First-principles data

With PET-MAD-S 1.6+D3(BJ) (machine-learned potential), we obtain for La2SSe2 (space group P-6m2) a V/N of 34.3 Å^3/atom. Calculations on Ba3WO6 (space group R-3) (-0.8% biaxial strain in the (0001) plane) with GGA-PBEsol yield a V/N of 18.0 Å^3/atom. With PBE+D3(BJ), we obtain for Ge5SiP6 (space group Cm) a V/N of 19.6 Å^3/atom. With CHGNet 0.3.0 (machine-learned potential), we obtain for NiSi2 (space group Fm-3m) (+1.5% (111) biaxial strain) a V/N of 13.0 Å^3/atom. Measurements on unstrained NiSi2 (Fm-3m) find a volume of 13.17 Å³/atom (diffraction). Calculations on In4GaAlN6 (space group P3m1) with GGA-PBE yield a V/N of 14.4 Å^3/atom. With PET-MAD-S 1.6 (machine-learned potential), we obtain for Te (space group C2/m) (remark: doubtful) a V/N of 32.5 Å^3/atom. In experiments on Te (P3221), the volume is 33.77 Å³/atom (diffraction). Calculations on TiSiO4 (space group Cmmm) with WC yield a V/N of 9.2 Å^3/atom. Calculations on ordered Hg0.375Zn0.625S (space group P3m1) (+1% (0001) biaxial strain) with GGA-PBE yield a V/N of 22.9 Å^3/atom. Calculations on Pd2Ni6Ge7Si (space group Pm) (+1% (001) biaxial strain) with GGA-PBEsol yield a V/N of 13.8 Å^3/atom. Calculations on ordered Ga0.75Al0.25As (space group P3m1) with GGA-PBEsol yield a V/N of 22.8 Å^3/atom. Calculations on 2H delafossite CuInO2 (-3% (0001) biaxial strain) with PBE+D3 yield a V/N of 13.5 Å^3/atom. Experiment gives unstrained CuInO2 (R-3m) a volume of 13.60 Å³/atom (diffraction). With PET-OMat-S (machine-learned potential), we obtain for Al4P2AsSb (space group Cm) a V/N of 23.6 Å^3/atom. Calculations on 3C-SiC (space group F-43m) (+2.4% uniaxial strain along [110]) with MACE-MPA-0 (machine-learned potential) yield a V/N of 10.7 Å^3/atom. In the lab, unstrained SiC (F-43m) shows a volume of 10.35 Å³/atom (diffraction). Calculations on wurtzite BeO (space group P63mc) (-1% biaxial strain in the (0001) plane) with MACE-MPA-0 (machine-learned potential) yield a V/N of 7.0 Å^3/atom. In experiments on unstrained BeO (P63mc), the volume is 6.90 Å³/atom (diffraction). Calculations on ScHg2SbO6 (space group Fm-3m) with GGA-PBEsol yield a V/N of 12.7 Å^3/atom. Calculations on RuCoSi4 (space group R-3m) with PET-OMat-S (machine-learned potential) yield a V/N of 14.0 Å^3/atom.